Q: What does DFT (PBEsol) give for cubic CdLi3 [Fm-3m] (+1.5% [111] uniaxial strain)?
A: The unit cell dimension a is 6.583 Å, the crystal density is 3.102 g/cm^3, the average nearest-neighbor distance is 2.838 Å, the minimum first-shell coordination distance d_min of Li is 2.838 Å, the longest Li–neighbour distance in the first coordination sphere is 2.890 Å and the mean lateral strain ε_lat is -0.343 %.

Task: estimate the DFT (PBE) result for hexagonal CHf [P63mc] (under biaxial strain of -1.5% in the (0001) plane).
Answer: unit cell dimension a 3.609 Å, unit-cell edge length c 11.12 Å, crystal density 10.09 g/cm^3, average nearest-neighbor distance 2.158 Å, minimum first-shell coordination distance d_min of C 2.146 Å and longest C–neighbour distance in the first coordination sphere 2.199 Å
When unstrained CHf (face-centred cubic, Fm-3m) is measured, the density is 12.7 g/cm³ (theoretical density).

Task: estimate the r2SCAN meta-GGA result for orthorhombic Al3As2InP2 [Pmm2].
Answer: unit cell dimension a 4.005 Å, cell parameter along the b axis 4.018 Å, unit-cell edge length c 11.37 Å, crystal density 3.699 g/cm^3, average nearest-neighbor distance 2.427 Å and minimum first-shell coordination distance d_min of Al 2.387 Å

Task: estimate the rVV10 result for hexagonal BN [P63/mmc] (under biaxial strain of -1% in the (0001) plane).
Answer: unit cell dimension a 2.491 Å, crystal density 2.297 g/cm^3, average nearest-neighbor distance 1.438 Å, minimum first-shell coordination distance d_min of N 1.438 Å, longest N–neighbour distance in the first coordination sphere 1.438 Å and relative change in the (0001) interplanar spacing -0.168 %
Experiment gives unstrained BN (hexagonal (h-BN), P63/mmc) a = 2.504, c = 6.666 Å. Experiment gives unstrained BN (hexagonal, P63/mmc) a density of 2.2 g/cm³.

Task: estimate the DFT (PBEsol) result for rhombohedral Li2MnO8Ta3 [R3m] (+3% [0001] uniaxial strain).
Answer: unit cell dimension a 5.904 Å, unit-cell edge length c 15.98 Å, crystal density 7.638 g/cm^3, average nearest-neighbor distance 2.009 Å, minimum first-shell coordination distance d_min of Ta 2.025 Å and longest Ta–neighbour distance in the first coordination sphere 2.140 Å

Task: estimate the DFT (PBE) result for Hf2NbTi2C5 [R3m] (+1.5% biaxial strain in the (0001) plane).
Answer: unit cell dimension a 3.231 Å, unit-cell edge length c 38.50 Å, crystal density 8.670 g/cm^3, average nearest-neighbor distance 2.247 Å, minimum first-shell coordination distance d_min of C 2.222 Å and longest C–neighbour distance in the first coordination sphere 2.321 Å

Task: estimate the DFT (PBE) result for orthorhombic Co2Si3Tb3 [Cmcm].
Answer: unit cell dimension a 4.096 Å, cell parameter along the b axis 10.51 Å and unit-cell edge length c 13.65 Å

Task: estimate the DFT (PBEsol) result for orthorhombic NiO2Sr [Cmcm] (without spin polarization).
Answer: unit cell dimension a 3.665 Å, cell parameter along the b axis 16.09 Å, unit-cell edge length c 3.706 Å, crystal density 5.419 g/cm^3 and average nearest-neighbor distance 2.012 Å
In experiments on NiO2Sr (Cmcm), a = 3.581, b = 16.362, c = 3.915 Å (diffraction, on the paper's own axes).